Compound & Space group & System & Functional & Remark & Result & measured \\
\hline
ErPd2Sn & - & (110) film, about 9 Å thick, with Li for the outermost Er & PBEsol & doubtful & electronic DOS in a window of about ±0.2 eV centered on the Fermi energy 1.271 states/eV per atom; electron spin polarization in an energy window around E$_F$ -65.39 % & - \\
HoNi2Ge2 & I4/mmm & - & HSE06 & not the ground state & calculated E$_{gap}$ 0.00 eV & - \\
delafossite silver indium oxide & R-3m & $\mathrm{Zr_{Ag}}$, sublattice concentration 1/16 & r²SCAN & - & calculated maximum bandgap in the neighbourhood of the Fermi energy 0.510 eV; calculated E$_{LUMO}$ − E$_{HOMO}$ 0.000 eV & undoped AgInO2 (R-3m): optical gap = 1.9 eV (optical onset) \\
GaAl$_2$As$_3$(100) surface & Pmn2$_1$ & 10.0-Å-thick slab & r2SCAN+SOC & - & ionization energy 5.45 eV & - \\
Mo2Ru3Si3Ge2 & P2/m & neutral Si vacancy (next to 2 Ge, 4 Mo, 4 Ru and 4 Si), 30-atom cell & HSE06 & - & electronic DOS in a window of about ±0.4 eV centered on the Fermi energy 0.443 states/eV per atom & - \\
Ba$_2$IrO$_4$ & I4/mmm & $\mathrm{In_{Ir}}$, sublattice concentration 1/5 & r²SCAN & - & energy of substitution -3.04 eV & - \\
ruthenium diselenide (RuSe$_2$) & C2/m & sheet, 1 layer thick & HSE06+BSE & - & binding energy of the first direct exciton 0.615 eV; lowest optically allowed excitonic transition energy 1.331 eV & - \\
BaSrAg4Sn2S4Se4 & P2 & - & HSE06 & - & calculated E$_{gap}$ 1.07 eV & - \\
Nb$_{10}$Si$_7$ & P-31m & $\mathrm{As_{Si}}$ (6-fold site), sublattice concentration 1/14 & r²SCAN & - & energy of substitution -0.07 eV & - \\
Hf2ZrNbN4 & I-4m2 & neutral N vacancy (next to 3 Hf, 1 Nb and 2 Zr), 32-atom cell, from the pure elements & PET-MAD-S 1.6 (machine-learned potential) & - & E$_{form}$ 2.74 eV & - \\
FeCoGaSi & F-43m & (110) surface, 5.9 Å film & PBEsol & - & electronic DOS in a window of about ±0.2 eV centered on the Fermi energy 0.984 states/eV per atom & - \\
α-titanium aluminium carbide 312 & - & $\mathrm{Ni_{Al}}$, sublattice concentration 1/8 & r2SCAN+rVV10 & - & electronic DOS in a window of about ±0.4 eV centered on the Fermi energy 0.362 states/eV per atom & - \\
Sr$_4$HfO$_6$ & R-3c & neutral $\mathrm{V_{Hf}}$, 44-atom supercell, elemental reference states & PET-OMat-S (machine-learned potential) & - & E$_{form}$ 13.66 eV & - \\
Ta$_4$SnC$_2$P & - & (11-20) film, approximately 8 Å thick, indexed in the ordered unit cell, with Si on the outermost Sn sites & HSE06 & - & calculated E$_{gap}$ 0.00 eV & - \\
Nb$_6$FeSn$_2$ & P31m & $\mathrm{Ga_{Sn}}$, sublattice concentration 1/6 & PBEsol & - & electronic DOS in a window of about ±0.4 eV centered on the Fermi energy 0.782 states/eV per atom & - \\
CaZnO2 & Pnma & - & MACE-MPA-0 (machine-learned potential) & - & formation energy from the elements -2.29 eV per atom & - \\
TiHf$_2$NbO$_8$ & P1 & - & r²SCAN & - & electronic DOS in a window of about ±0.4 eV centered on the Fermi energy 0.249 states/eV per atom; electron spin polarization in an energy window around E$_F$ 79.78 %; maximum site-projected spin moment 0.510 μB & - \\
Au$_3$Ag$_6$In$_2$ & - & (001) film, thickness ≈ 10 Å, indices referred to the ordered cell & LDA (VWN) & doubtful & electronic DOS in a window of about ±0.2 eV centered on the Fermi energy 0.301 states/eV per atom & - \\
TiGeO$_4$ & P2/c & $\mathrm{Er_{Ti}}$, sublattice concentration 1/4 & HSE06 & doubtful & calculated maximum bandgap in the neighbourhood of the Fermi energy 2.918 eV & - \\
Mg$_4$ZnSTe$_4$ & P1 & - & PBEsol & - & V/N 29.8 Å³/atom & - \\
BaPtSi3 & I4mm & (100) surface, 11.0 Å film & HSE06 & - & calculated E$_{gap}$ 0.00 eV & bulk BaPtSi3 (BaNiSn3 type, I4mm): band gap = 0 eV (a metal, no gap) \\
Rh$_6$Zn$_5$B(001) surface & Immm & 18.4-Å-thick slab & r²SCAN & - & ⟨d$_{NN}$⟩ 2.434 angstrom; z$_{max}$ − z$_{min}$ of the slab's atomic positions 16.95 angstrom; minimum interatomic distance 2.228 angstrom & - \\
zinc blende mercury(II) selenide & F-43m & $\mathrm{Sn_{Se}}$, 12.5% Sn doping & HSE06 & doubtful: the k-mesh, or the interpolation on it, may be too coarse & total spin magnetic moment of the cell 0.500 μB; maximum site-projected spin moment 0.119 μB & - \\
Ti$_5$Si & Cmmm & - & SCAN+rVV10 & - & calculated E$_{gap}$ 0.00 eV & - \\